DFT results

r²SCAN gives Rh4PbBi (F-43m) a magnetic moment per atom of 0.00 μB per atom.

r²SCAN predicts that CaThH4 (P4/mmm) has a heat of formation of -0.62 eV/atom.

As measured, ZrO2 (Fm-3m) has a volume of 11.34 Å³/atom (diffraction). r²SCAN predicts that cubic ZrO2 (Fm-3m) has a volume per atom of 11.0 Å³/atom.

r2SCAN+U+rVV10 predicts that potassium chromite (R-3m) has an electron density-of-states effective mass of 3.35 m0, a minimum energy separation to the next conduction band for states near the CBM of 0.00 eV, a smallest principal value of the conduction-band effective mass tensor of 2.02 m0, a heaviest principal electron mass of 3.89 m0, an energy separation to the next conduction band at the CBM of 0.31 eV and a hole density-of-states effective mass of 6.35 m0.